r2SCAN+U predicts that MnMoO(PO4) (space group C2/c, no. 15) has a theoretical energy gap of 2.82 eV.

r2SCAN predicts that Sr3Co2O6 (space group Immm, no. 71) has a theoretical energy gap of 0.66 eV.

r2SCAN+rVV10 gives ordered Cs0.5Na0.5InTe2 (space group I422, no. 97) a theoretical energy gap of 1.30 eV.

DD-r2SCANH with spin-orbit coupling predicts that Ga4B6O15 (space group R3, no. 146) has a theoretical energy gap of 8.83 eV.

HSE06 predicts that LaYNCl3 (space group P21/m, no. 11) has a theoretical energy gap of 3.61 eV.

HSE06 gives ordered K0.5Na0.5TlTe2 (space group I422, no. 97) a theoretical energy gap of 0.49 eV.

HSE06 gives RbCrTi3O8 (space group P1, no. 1) a theoretical energy gap of 3.35 eV.

r2SCAN predicts that KI2 (space group Cmme, no. 67) has a theoretical energy gap of 0.00 eV.

HSE06 gives LaMg3P3 (space group P63/mmc, no. 194) a theoretical energy gap of 1.44 eV.

PBE predicts that L12 FeNi3 (space group Pm-3m, no. 221) has a theoretical energy gap of 0.00 eV.

r2SCAN+U predicts that KCrSn2O6 (space group Pm, no. 6) has a theoretical energy gap of 1.82 eV.

DD-r2SCANH with spin-orbit coupling gives Cs3Rb3Au2(N3)4 (space group C2/m) a theoretical energy gap of 1.81 eV.

r2SCAN predicts that Lu2O2Se (space group P63/mmc) has a theoretical energy gap of 2.46 eV.

GW (G0W0 from r2SCAN) gives Th4N4Se3 (space group Amm2, no. 38) a theoretical energy gap of 2.16 eV.

HSE06 gives K3Mg2PCl4 (space group R-3m, no. 166) a theoretical energy gap of 3.38 eV.

HSE06 predicts that NaAsS2 (space group P21/c, no. 14) has a theoretical energy gap of 2.06 eV. Experimentally, it has a band gap of 2.23 eV.

HSE06 gives Cs3AgSi5 (space group Imm2, no. 44) a theoretical energy gap of 1.20 eV.

r2SCAN gives Cs3CuBr2F3 (space group C2/m) a theoretical energy gap of 1.06 eV.

HSE06 predicts that Lu2O2(SO3) (space group Cc, no. 9) has a theoretical energy gap of 5.44 eV.

HSE06 gives TlSrHfF7 (space group Cmcm, no. 63) a theoretical energy gap of 6.80 eV.

r2SCAN predicts that TiWO4 (space group C2/m, no. 12) has a theoretical energy gap of 0.00 eV.

r2SCAN gives HfPdGa (space group P-62m, no. 189) a theoretical energy gap of 0.00 eV.

r2SCANh gives antifluorite Ca2Sn a theoretical energy gap of 1.26 eV. As measured, Ca2Sn (Pnma) has a band gap of 0.9 eV (298 K).

HSEsol predicts that Cs2BaSnI6 (space group P4/mmm, no. 123) has a theoretical energy gap of 1.54 eV.